compound; symmetry; observed; method; remark; electron band mass [m0]
stibnite-type Bi2S3; -; electron mass = 0.76 m_e (polycrystal, 3.4e+19 carriers per cm³, 295 K); rev-vdW-DF2; -; 0.51
GaAlCaB2O7; R3c; -; BEEF-vdW; -; 0.58
ZrSnPtS6; Cm; -; HSE03; -; 0.96
AgRb5As2; R-3m; -; r2SCAN meta-GGA; -; 0.21
zinc-blende CdSe; F-43m; CdSe (F-43m): electron mass = 0.119 m_e (film, doped, 10.5 nm, 4.2 K, cyclotron resonance); WC; -; 0.04
ReLi2I6; P-31m; -; rVV10; "not the ground state; doubtful"; 0.87
Pt4Lu3YLi4Ge4; P-43m; -; DFT (PBEsol); doubtful: two programs disagree under PBEsol; 0.29
Li4H16As3PC4O12; P1; -; rVV10; doubtful: the cell isn't fully relaxed; 0.59